Computed values

Crystal & Space group & Case & Theory & Remark & Result & measured \\
\hline
B2CTe & P3m1 & - & LAK & doubtful: it includes the strain energy of another functional's geometry & formation energy from the elements 0.88 eV per atom & - \\
indium gallium telluride (InGaTe$_2$) & - & two-dimensional (2D) nanosheet & PW91 & doubtful: the result may have an error that comes from the set-up or the analysis & conduction-band effective mass 0.18 m_e & - \\
germanium monoxide (GeO) & Cmce & - & SCAN & doubtful: it includes the strain energy of another functional's geometry & formation energy from the elements -1.04 eV per atom & GeO (amorphous): formation enthalpy = -60.8 kcal/mol, or -1.32 eV/atom (Knudsen mass spectrometry) \\
BN & F-43m & - & GFN1-xTB (tight binding) & - & Hill-averaged Poisson ratio 0.147; calculated Vickers hardness (empirical relation) 54.27 GPa; polycrystalline longitudinal sound velocity 15.76 km s⁻¹; transverse elastic wave velocity in the polycrystal 10.13 km s⁻¹; Debye temperature derived from elastic moduli 1835 K & Poisson's ratio = 0.15 (cubic), Vickers hardness = 63 GPa, longitudinal speed of sound = 16000 m/s, or 16 km/s (zinc blende, orientational average, inelastic X-ray scattering), transverse speed of sound = 11200 m/s (zinc blende, orientational average, inelastic X-ray scattering), Debye temperature = 1860 K (calorimetric, T→0 limit from published cryogenic heat capacities) \\
Ge$_2$Si$_4$W$_3$ & Fmm2 & - & DFT (PBEsol) & - & density of electronic states g(E) within roughly 0.2 eV on either side of the Fermi level 0.124 states/eV per atom & - \\
barium titanium lead oxide (Ba$_2$TiPbO$_6$) & Amm2 & - & DFT (r2SCAN) & - & formation energy from the elements -2.65 eV per atom & - \\
cadmium zinc telluride (CdZnTe$_2$) & P3m1 & +0.75% uniaxial strain along [11-20] & DFT (PBE) & - & average volume per atom 32.9 Å³ per atom & - \\
scandium aluminate (ScAlO$_3$) & R3c & +3% biaxial strain in the (0001) plane & rigid-ion Morse (force field) & - & average volume per atom 10.4 Å³ per atom & unstrained ScAlO3 (Pnma): volume = 9.30 Å³/atom (diffraction) \\
hafnium tungsten oxide (HfWO$_4$) & Pc & +6.75% shear strain between [001] and [010] & DFT (r2SCAN) & - & mean NN distance 2.031 angstrom; d$_{min}$(W–first shell) 1.953 angstrom; d$_{max}$ from W to its first coordination shell 2.232 angstrom & - \\
antiperovskite La3InN & Pm-3m & -3% biaxial strain in the (001) plane & DFT (PBEsol) & - & lowest q = 0 optical phonon frequency ν$_{opt}$ (minus sign if imaginary) 73.43 cm-1 & - \\
Mg$_2$SSe & P4/mmm & - & MACE-MPA-0 (machine-learned potential) & - & average volume per atom 19.3 Å³ per atom & - \\
Ru-Ir-Cu-Al compound RuIrCu$_6$Al$_8$ & Cmmm & +1% uniaxial strain along [100] & DFT (r2SCAN) & - & density of electronic states g(E) within roughly 0.4 eV on either side of the Fermi level 0.280 states/eV per atom & - \\
Li-Mg-Sn compound Li$_2$MgSn & Fm$\bar{3}$m & - & PET-MAD-S 1.6 (machine-learned potential) & - & average volume per atom 18.1 Å³ per atom & - \\
Bi$_2$SbTe$_3$ & P3m1 & -1.2% uniaxial strain along [1-100] & PBE+D3(BJ) & - & average volume per atom 32.7 Å³ per atom & - \\
magnesium cadmium zinc oxide (MgCdZn$_2$O$_4$) & R3m & -1.5% biaxial strain in the (0001) plane & SevenNet-0 (machine-learned potential) & - & average volume per atom 13.2 Å³ per atom & - \\
S$_2$Se$_2$SnTi & P3m1 & - & MACE-MPA-0+D3(BJ) (machine-learned potential) & - & average volume per atom 22.3 Å³ per atom & - \\
Ge$_2$Si$_7$Sn & R3m & +2.25% biaxial strain in the (0001) plane & PET-MAD-S 1.6 (machine-learned potential) & - & average volume per atom 22.7 Å³ per atom & - \\
potassium iodide (KI) & - & two-dimensional (2D) nanosheet & DFT (PBEsol) & - & theoretical lowest direct band-gap energy E$_{dir}$ 4.130 eV & - \\
monoclinic GaAlO3 & C2/m & +0.8% uniaxial strain along [100] & HSEsol & - & theoretical electronic band gap 5.14 eV & GaAlO3 (alloy, R-3c): band gap = 6.45 eV (film, XPS energy-loss onset) \\
TiTa & Cmmm & - & DFT (LDA) & - & lowest q = 0 optical phonon frequency ν$_{opt}$ (minus sign if imaginary) 32.22 cm-1 & - \\
S$_3$SeSnV & P3m1 & +2.4% shear strain between [11-20] and [1-100] & DFT (r2SCAN) & - & density of electronic states g(E) within roughly 0.2 eV on either side of the Fermi level 0.219 states/eV per atom; spin polarization near the Fermi level 83.92 %; largest on-site spin moment 1.350 μB & - \\
GeSi3O8 & C2/m & -0.75% biaxial strain in the (100) plane & DFT (PBEsol) & - & d$_{max}$ from Si to its first coordination shell 1.847 angstrom; (100) out-of-plane strain 0.755 % & - \\
rhombohedral barium titanate & - & - & DFT (PBE) & - & relative energy E$_{rel}$ (reference: P4mm structure) -2.54 meV/atom & - \\
GaInPSb & Pmm2 & +1.6% biaxial strain in the (010) plane, other dimensions held & PET-MAD-S 1.6 (machine-learned potential) & without LO-TO splitting & highest Γ-point phonon frequency 291 cm-1 & - \\